chalcopyrite CuInS2 in I-42d; revPBE; mean atomic volume 23 A^3/atom; vs experimental value: volume 21.04 Å³/atom (diffraction)
Sb1 Sc1 Se1 Te2 in No. 160, sheet, 1 layer; PBE (remark: doubtful); electron affinity 3.3 eV
Hf1 Pt1 S1 Se3 in No. 8, sheet, 2 layers; HSEsol; theoretical minimum vertical band gap 1.766 eV
tetragonal LaVO4 in I41/amd, (110) surface, 10.5 Å film; HSE06; theoretical VBM–CBM gap 4.4 eV; vs experimental value: bulk LaVO4 (monoclinic monazite, P21/c): band gap 3.5 eV (powder)
C1 Ge1 Si1(11-20) slab in No. 156, 5.0 Å film; PET-OMAD-S (machine-learned potential); surface energy σ 1.1 J m⁻²
Cd1 Mg2 O3 in No. 12, phosphorus on the oxygen site (P_O) (next to 2 Cd and 4 Mg), 8.33% P; vdW-DF (remark: doubtful); total spin moment ms of the cell 0.500 Bohr magnetons; maximum spin magnetic moment on a single atom 0.248 Bohr magnetons
corundum-type In2O3 in R-3c, (0001) surface, 7.4 Å film; HSE06@PBE; electron affinity 5.0 eV; vs experimental value: In2O3 (Ia-3): electron affinity 4.5 eV
GeSSe in P-3m1; r2SCAN+D3(BJ); D(E) averaged from about 0.4 eV below to about 0.4 eV above EF 0.149 states/eV per atom
Hf2S in P63/mmc, (10-10) surface, 11.7 Å film; revPBE; workfunction 3.8 eV
TaNiAl2 in I-4m2, (100) surface, 7.5 Å film; PBE; workfunction 4.1 eV
B2 Nb1, (11-20) film, about 9 Å thick, with Ta for the outermost Nb; optB86b-vdW; D(E) averaged from about 0.2 eV below to about 0.2 eV above EF 0.282 states/eV per atom
C2 K2 Pt1 in No. 164; PBE0; theoretical largest energy gap near the Fermi level 2.423 eV; theoretical energy gap between occupied and unoccupied states 2.423 eV
Au1 In2 in No. 129, neutral oxygen interstitial defect (O_i), 24-atom cell; PBE; D(E) averaged from about 0.4 eV below to about 0.4 eV above EF 0.370 states/eV per atom
FeB in I41/amd; LDA; net spin moment 0.7 μB/atom; vs experimental value: FeB (Pnma): saturation moment per atom 0.56 μB (extrapolated to 0 K)
Hf6C5 in C2/m; LDA; D(E) averaged from about 0.4 eV below to about 0.4 eV above EF 0.230 states/eV per atom
Co2Ta3Nb3S12 in P321; PBEsol; mean atomic volume 16 A^3/atom
S1 Te1 Ti1 in No. 156; PBE+D3(BJ); mean atomic volume 22 A^3/atom
In, (10-11) film, about 12 Å thick, with Sn for the outermost In; r2SCAN+rVV10; workfunction 4.3 eV
matlockite-type SrFCl in P4/nmm, (100) surface, 8.3 Å film; vdW-DF2; theoretical minimum vertical band gap 5.384 eV
CoPd in P-6m2, (11-20) surface, 6.6 Å film; PET-OMat-S (machine-learned potential); surface energy σ 1.7 J m⁻²
Al1 Cd1 In3 Mg1 S8 in No. 160; r2SCAN; formation enthalpy -1.0 eV per atom
chalcopyrite Ga2PAs(110) slab, 5.9 Å film; HSE06@PBE; theoretical minimum vertical band gap 1.158 eV; vs experimental value: GaP0.5As0.5 (alloy, F-43m): smallest direct gap 2.04 eV (polycrystal, 1e+17 carriers per cm³, 300 K, electroreflectance)
Sc4Se3Te3, neutral Se-on-Te antisite (3-fold site) in a sheet, 20-atom cell; PBE; electron affinity 4.8 eV
ScNbN2O in Cmmm; r2SCAN+rVV10 (remark: doubtful: it includes the strain energy of another functional's geometry); formation enthalpy -2.0 eV per atom
Hg1 Y1(110) slab in No. 221, 15.6 Å film; PBEsol; surface energy σ 1.0 J m⁻²
GeSi3O8 in P2/m, neutral O vacancy (site 4 of 4), 48-atom cell, from the pure elements; PBE; formation energy E_f 6.3 eV
B4 P1 Sb3 in No. 215; PBE; mean atomic volume 17 A^3/atom
Sc4InGaAl2O12 in R3; MACE-MPA-0+D3(BJ) (machine-learned potential); mean atomic volume 11 A^3/atom
In2 Mg1, (010) film, about 9 Å thick ({001} on the underlying tetragonal axes), with Cd for the outermost In; PBEsol+D3; D(E) averaged from about 0.2 eV below to about 0.2 eV above EF 0.605 states/eV per atom
Cl6 Na1 Nb1 in No. 14, sheet, 2 layers; HSE06@PBE; theoretical minimum vertical band gap 3.908 eV
Cu1 F6 Sn1 in No. 2; r2SCAN; maximum spin magnetic moment on a single atom 0.805 Bohr magnetons
Co2 Pd4 Si3 in No. 38; r2SCAN; net spin moment 0.2 μB/atom